DFT results

Compound  Symmetry  System  Theory  Remark  Result  lab value
MgTaAu$_2$  No. 47  -  LDA  -  DOS within ~0.2 eV of E$_F$ 0.563 states/eV per atom; Fermi velocity averaged over the Fermi surface 6.657 10⁵ m/s  -
BaSiO$_3$  No. 166  +2.4% biaxial (11$\bar{2}$0) strain at constant perpendicular cell length  rigid-ion Morse (force field)  -  energy difference ΔE with respect to the unstrained lattice 15.06 meV/atom; mean in-plane stress σ$_∥$ (positive = tensile) 7.695 GPa  -
AuLi  No. 141  -  HSE06  -  theoretical E$_{gap}$ 0.0 eV  -
Ag$_2$LiSb  No. 194  -  HSE06  doubtful  theoretical E$_{gap}$ 0.2 eV  -
KSnFI$_2$  No. 11  -  evGW@r²SCAN  -  theoretical E$_{gap}$ 4.5 eV  -
Ag$_2$CdSnS$_2$Se$_2$  No. 42  -  r²SCAN  -  enthalpy of formation -0.4 eV/atom  -
WO2Cl2  Pmc21  -1% biaxial strain in the (100) plane  mTASK  -  theoretical min. direct gap 2.967 eV  unstrained WO2Cl2 (Cc): band gap 2.8 eV (UV-vis diffuse reflectance)
CaMgSi  F-43m  -  r²SCAN  -  cell volume per atom 25 Å³ per atom  CaMgSi (Pnma): volume 22.68 Å³/atom (100 K, diffraction)
A15 Nb$_3$Au  -  +1% (110) biaxial strain  r²SCAN  -  theoretical E$_{gap}$ 0.0 eV  unstrained Nb3Au (Pm-3n): band gap 0 eV (a metal, no gap)
Y$_6$InBiO$_2$  No. 225  -  LDA (VWN)  doubtful: it includes the strain energy of another functional's geometry  energy relative to the composition-weighted average of Y$_3$InO and Y$_3$BiO in their Pm$\bar{3}$m forms 2.529 meV/atom  -
Au$_4$Ag  No. 139  -  EAM (force field)  without LO-TO splitting  highest Γ-point phonon frequency 140 1/cm  -
YInAl$_2$N$_4$  No. 82  -  LDA  doubtful: it includes the strain energy of another functional's geometry  enthalpy of formation -1.2 eV/atom  -
ZnCN2  I-42d  -  DD-RSH-CAM  -  theoretical E$_{gap}$ 6.3 eV  band gap 4.32 eV (indirect gap)
TiTaW6  Amm2  -  HSE06  -  K$_0$ 282 GPa  -
TaMo$_3$  No. 71  +4.5% shear deformation between [010] and [001]  r²SCAN  -  avg. NN distance r$_{NN}$ 2.737 Å; min. Ta–1NN distance 2.757 Å; longest Ta bond length in the first coordination shell 2.788 Å  -
Ti$_6$CO$_2$  No. 162  -  MS1  doubtful: it includes the strain energy of another functional's geometry  enthalpy of formation -1.5 eV/atom  -
Cd$_2$Si$_2$AsP$_3$  No. 5  at the lattice parameters of Cd$_2$Ge$_2$AsP$_3$  r²SCAN  without LO-TO splitting  highest Γ-point phonon frequency 434 1/cm  -
AgCuSn  I4mm  -  PET-OMAD-S (machine-learned potential)  -  frequency of the lowest Γ-point optical mode (negative values denote imaginary frequencies) 92.85 1/cm  -
TiCr5  C2/m  on the lattice of TiV5  PBEsol  without LO-TO splitting  highest Γ-point phonon frequency 283 1/cm  -
tetragonal CsK4CuO2S  P4/mmm  same cell size and shape as RbK4CuO2S  HSE06  -  frequency of the lowest Γ-point optical mode (negative values denote imaginary frequencies) 46.11 1/cm  -
RuPt3  Pm-3m  -  r²SCAN  -  cell volume per atom 15 Å³ per atom  -
ZrPd$_2$Zn  No. 139  -  MACE-MPA-0 (machine-learned potential)  -  c$_{44}$ 70.51 GPa; Hill-averaged Poisson ratio 0.360  -
Mn2Co3RuSn2  Fmmm  -  MACE-MPA-0 (machine-learned potential)  -  enthalpy of formation 0.0 eV/atom  -
Ag$_3$As$_{11}$  No. 8  -1% (001) biaxial strain  r²SCAN  without LO-TO splitting  highest Γ-point phonon frequency 273 1/cm  -
KBaSb  No. 194  -  PBEsol  -  c$_{44}$ 15.90 GPa; Hill-averaged Poisson ratio 0.255; speed of sound (longitudinal, polycrystalline) 3.101 km/s; aggregate shear-wave velocity V$_S$ 1.778 km/s; Debye temperature derived from elastic moduli 175.8 K  -
TiNBr  R-3m  -3% uniaxial strain along [11-20]  rVV10  -  theoretical E$_{gap}$ 0.5 eV  -
CuInSe2  P3m1  -  PET-OMAD-S (machine-learned potential)  without LO-TO splitting  highest Γ-point phonon frequency 226 1/cm  CuInSe2 (I-42d): highest zone-centre phonon 212 cm⁻¹ (unpolarised far-infrared reflectivity)
Na2AgTlCl6  R3  -  r²SCAN  -  a 6.886 Å; unit-cell parameter c 18.40 Å; calculated density 3.764 g/cc; avg. NN distance r$_{NN}$ 2.660 Å; mean Cl–neighbor distance (4 nearest neighbors) 2.749 Å  -
CsTaOBr2Cl2  C2  -  PBEsol  -  static ε$_r$ 9  -
SnIn4S7  P-3m1  -  LDA  -  cell volume per atom 21 Å³ per atom  -
ScLaAgCu  No. 216  -  PBEsol  doubtful  Fermi velocity averaged over the Fermi surface 2.836 10⁵ m/s  -
BeMg3TeS3  Cm  -  PBEsol  -  aggregate shear-wave velocity V$_S$ 2.688 km/s; Debye temperature derived from elastic moduli 318.1 K  -